PET-OMat-S (machine-learned potential) run on Al2TaTi3N2 [P-6m2, no. 187] finished: energy of formation = -1.1 eV per atom
DFT-PBEsol run on TiNi3 [Pmmn] finished: volume = 11 Å³ per atom [observed: TiNi3 (P63/mmc): volume 11.67 Å³/atom (diffraction)]
DFT (r2SCAN) run on Fe11Si [Cmmm, no. 65], pressure: 9 GPa finished: lattice constant a = 3.969 Å, lattice constant b = 11.93 Å, lattice constant c = 5.591 Å, density = 8.059 g/cm³, mean distance to the nearest neighbour = 2.420 Å, shortest distance from Fe to its first shell of neighbours = 2.414 Å
LAK run on SnCdTe2 [P4/mmm, no. 123] finished: density of states within about 0.2 eV of the Fermi level = 0.182 states/eV per atom, mean Fermi velocity = 7.173 10⁵ m/s
PET-OMAD-S (machine-learned potential) run on ZnCuRbS2 [Cmme, no. 67] finished: shear modulus (Hill average) = 11.19 GPa, Young's modulus (Hill average) = 29.21 GPa, Poisson's ratio (Hill average) = 0.305, longitudinal speed of sound in a polycrystal = 3.109 km/s, transverse speed of sound in a polycrystal = 1.647 km/s, elastic Debye temperature = 194.3 K
MACE-MPA-0 (machine-learned potential) run on silica (SiO2) [C2, no. 5] finished: volume = 18 Å³ per atom [observed: SiO2 (P3121): volume 12.56 Å³/atom (diffraction)]
DFT (r2SCAN) run on Ti3Si [Fm-3m, no. 225] finished: calculated band gap = 0.0 eV
DFT-PBEsol run on InS [Pnnm], +1.5% uniaxial strain along [001] (remark: doubtful: it relaxed to a cell whose proportions differ from the given one's by over 8%) finished: mean electron mass = 0.24 electron masses [observed: unstrained InS (orthorhombic, Pnnm): electron mass 0.4 m_e]